First-principles data

formula, symmetry, theory, average plasma frequency [eV], measured
rock salt hafnium mononitride, #225, "r2SCAN, from the Fermi surface", 9.34, "HfN (Fm-3m): plasma energy = 8.09 eV (film, 295 K, Drude-Lorentz fit to published optical spectra)"